First-principles data

[DFT (LDA)] scheelite-type yttrium orthotantalate (remark: doubtful: it includes the strain energy of another functional's geometry): energy of formation = -3.74 eV per atom [observed: YTaO4 (M' monoclinic, P2/c): formation enthalpy -2067 kJ/mol (powder, 298 K, oxide melt solution calorimetry with literature oxide enthalpies)]
[DFT-r2SCAN] Zn2SnGeAs4 (space group No. 82), superlattice period 1 + 1 (remark: doubtful: a label or description may not fit the structure that was computed): energy of formation = -0.24 eV per atom
[PET-MAD-S 1.6 (machine-learned potential)] Hf2Au2InGa (space group No. 160), superlattice period 1 + 1: energy of formation = -0.46 eV per atom
[OFR2] TaTiIr2Rh2Zn2 (space group No. 115), superlattice period 2 + 2 (remark: doubtful: it includes the strain energy of another functional's geometry): energy of formation = -0.67 eV per atom
[DFT-r2SCAN] Sc4CuAuZnAl (space group No. 156), superlattice period 3 + 3: energy of formation = -0.50 eV per atom
[PET-OMat-S (machine-learned potential)] ScNbC2 (space group P63/mmc): energy of formation = -0.47 eV per atom
[LAK] HfZrNi4Si4 (space group No. 65), superlattice period 1 + 1 (remark: doubtful: it includes the strain energy of another functional's geometry): energy of formation = -0.70 eV per atom
[DFT-PBEsol] PrFeSi2 (space group No. 63): energy of formation = -0.74 eV per atom
[DFT-HSE06] Au2MnRhS4 (space group No. 13), superlattice period 2 + 2 (remark: doubtful: the cell isn't fully relaxed): energy of formation = -0.46 eV per atom
[DFT-PBEsol] L10 NiPt: energy of formation = -0.09 eV per atom [observed: Pt0.5Ni0.5 (alloy, Fm-3m): formation enthalpy -9.264 kJ/mol (298 K, solid solution, from solid Pt and Ni)]
[DFT-r2SCAN] K2CeI5Br (space group No. 8): energy of formation = -1.70 eV per atom
[DFT-r2SCAN] Ag2AlInSe4 (space group P21), 2 + 2 superlattice: energy of formation = -0.55 eV per atom
[DFT-HSE06] LaCuSi (space group P63/mmc): energy of formation = -0.69 eV per atom
[PET-OMat-S (machine-learned potential)] Pt2CuAl3 (space group No. 65): energy of formation = -0.72 eV per atom
[SOGGA11] Ca2Ir2In (space group No. 71) (remark: doubtful: it includes the strain energy of another functional's geometry): energy of formation = -0.40 eV per atom
[SCAN] CuAl4 (space group No. 12) (remark: doubtful: it includes the strain energy of another functional's geometry): energy of formation = -0.07 eV per atom
[MACE-MPA-0 (machine-learned potential)] Cr2Ru3Rh3Zn4 (space group No. 47), superlattice period 2 + 2: energy of formation = -0.11 eV per atom
[DFT-PBEsol] Ba2Co3Rh3Pb4 (space group No. 191), superlattice period 2 + 2: energy of formation = 0.05 eV per atom
[DFT-r2SCAN] Fe4InGa (space group P-3m1), 1 + 1 superlattice: energy of formation = 0.04 eV per atom
[MACE-MPA-0 (machine-learned potential)] Ti2CuAl3 (space group No. 187): energy of formation = -0.32 eV per atom
[MS1] vanadium monoboride (VB) (space group No. 62) (remark: doubtful: it includes the strain energy of another functional's geometry): energy of formation = -0.83 eV per atom [observed: VB (Cmcm): formation enthalpy -138.49 kJ/mol (298 K)]
[DFT-r2SCAN] HfTiCSi (space group No. 6): energy of formation = -0.81 eV per atom
[WC] Sr4CdInSi2 (space group No. 25), superlattice period 2 + 2 (remark: doubtful: it includes the strain energy of another functional's geometry): energy of formation = -0.46 eV per atom
[DFT-r2SCAN] SrAuPb2 (space group No. 63): energy of formation = -0.48 eV per atom